Calculated properties

HISS predicts that CdThF6 in No. 225 has an elastic constant C44 of 7.38 GPa and a Poisson's ratio (Hill average) of 0.357.
PET-OMAD-S (machine-learned potential) gives In3GaAlSb5 in No. 160 an elastic constant C44 of 19.91 GPa, a Poisson's ratio (Hill average) of 0.288, a Vickers hardness (empirical estimate) of 3.306 GPa, a longitudinal speed of sound in a polycrystal of 3.685 km/s, a transverse speed of sound in a polycrystal of 2.012 km/s and an elastic Debye temperature of 209.9 K.
DFT (PBEsol) gives Ga2Al2AsSb3 in No. 160 an elastic constant C44 of 27.67 GPa, a Poisson's ratio (Hill average) of 0.266, a Vickers hardness (empirical estimate) of 4.623 GPa, a longitudinal speed of sound in a polycrystal of 4.471 km/s, a transverse speed of sound in a polycrystal of 2.526 km/s and an elastic Debye temperature of 277.4 K.
PET-MAD-S 1.6 (machine-learned potential) gives AgCuTl2Te4 in No. 82 an elastic constant C44 of 20.99 GPa, a Poisson's ratio (Hill average) of 0.355, a longitudinal speed of sound in a polycrystal of 2.996 km/s, a transverse speed of sound in a polycrystal of 1.419 km/s and an elastic Debye temperature of 147.9 K.
MACE-MPA-0 (machine-learned potential) gives CdAg6Al in No. 187 an elastic constant C44 of 23.30 GPa, a Poisson's ratio (Hill average) of 0.358, a longitudinal speed of sound in a polycrystal of 3.497 km/s, a transverse speed of sound in a polycrystal of 1.642 km/s and an elastic Debye temperature of 210.1 K.
PET-OMat-S (machine-learned potential) predicts that CuRhPt2Al4 in P4mm has an elastic constant C44 of 84.71 GPa and a Poisson's ratio (Hill average) of 0.402.
DFT (PBEsol) predicts that cubic ZrAl3 has an elastic constant C44 of 79.86 GPa, a Poisson's ratio (Hill average) of 0.233, a longitudinal speed of sound in a polycrystal of 6.939 km/s, a transverse speed of sound in a polycrystal of 4.096 km/s and an elastic Debye temperature of 527.2 K. When ZrAl3 (I4/mmm) is measured, the Poisson's ratio is 0.19 (single crystal) and the Debye temperature is 577 K (single crystal, 295 K, from elastic constants, ultrasonic velocities).
MACE-MPA-0 (machine-learned potential) gives Ti4CoPd in No. 123 an elastic constant C44 of 67.44 GPa, a Poisson's ratio (Hill average) of 0.367, a longitudinal speed of sound in a polycrystal of 5.824 km/s, a transverse speed of sound in a polycrystal of 2.669 km/s and an elastic Debye temperature of 361.2 K.
SevenNet-l3i5 (machine-learned potential) gives RhPt2Al2 in No. 164 an elastic constant C44 of 33.89 GPa, a Poisson's ratio (Hill average) of 0.390, a longitudinal speed of sound in a polycrystal of 4.621 km/s, a transverse speed of sound in a polycrystal of 1.959 km/s and an elastic Debye temperature of 263.8 K.
WC gives HfAuIn in No. 216 an elastic constant C44 of 68.51 GPa, a Poisson's ratio (Hill average) of 0.305, a longitudinal speed of sound in a polycrystal of 4.050 km/s, a transverse speed of sound in a polycrystal of 2.146 km/s and an elastic Debye temperature of 255.6 K.
PET-OMAD-S (machine-learned potential) gives BAlN2 in No. 160 an elastic constant C44 of 116.7 GPa, a Poisson's ratio (Hill average) of 0.252, a Vickers hardness (empirical estimate) of 22.71 GPa, a longitudinal speed of sound in a polycrystal of 11.64 km/s, a transverse speed of sound in a polycrystal of 6.701 km/s and an elastic Debye temperature of 1101 K.
PET-OMat-S (machine-learned potential) gives InGa3N3As in No. 156 an elastic constant C44 of 50.16 GPa, a Poisson's ratio (Hill average) of 0.289, a Vickers hardness (empirical estimate) of 7.938 GPa, a longitudinal speed of sound in a polycrystal of 5.467 km/s, a transverse speed of sound in a polycrystal of 2.977 km/s and an elastic Debye temperature of 397.1 K.
PET-MAD-S 1.6 (machine-learned potential) predicts that Y3Au2Ag in No. 123 has an elastic constant C44 of 30.77 GPa, a Poisson's ratio (Hill average) of 0.325, a longitudinal speed of sound in a polycrystal of 3.553 km/s, a transverse speed of sound in a polycrystal of 1.808 km/s and an elastic Debye temperature of 210.7 K.
PET-MAD-S 1.6 (machine-learned potential) predicts that Nb4AlC2P in No. 187 has an elastic constant C44 of 159.5 GPa, a Poisson's ratio (Hill average) of 0.233, a longitudinal speed of sound in a polycrystal of 7.277 km/s, a transverse speed of sound in a polycrystal of 4.295 km/s and an elastic Debye temperature of 585.6 K.
SevenNet-0 (machine-learned potential) predicts that ScNaF4 in P4/mmm has an elastic constant C44 of 20.69 GPa, a Poisson's ratio (Hill average) of 0.286, a longitudinal speed of sound in a polycrystal of 6.276 km/s, a transverse speed of sound in a polycrystal of 3.437 km/s and an elastic Debye temperature of 497.9 K.
PET-OMAD-S (machine-learned potential) gives ZnZr6Sn in P-6m2 an elastic constant C44 of 42.60 GPa, a Poisson's ratio (Hill average) of 0.334, a longitudinal speed of sound in a polycrystal of 4.521 km/s, a transverse speed of sound in a polycrystal of 2.258 km/s and an elastic Debye temperature of 274.5 K.